{"compound": "CuNbO3", "space_group": "P21/c", "system": "-1% biaxial strain in the (001) plane", "method": "HSE06", "computed min. direct gap [eV]": 1.947, "median photon energy hν for optical transitions [eV]": 6.162, "experiment": "unstrained CuNbO3 (C2/m): smallest direct gap = 2.09 eV (powder, diffuse reflectance)"}
{"compound": "Sc₄ZrO", "space_group": "C2/c", "system": "+3% uniaxial strain along [100]", "method": "r2SCAN", "first-shell Sc bond distance (max.) [Å]": 2.293, "mean ε_trans [%]": -0.735}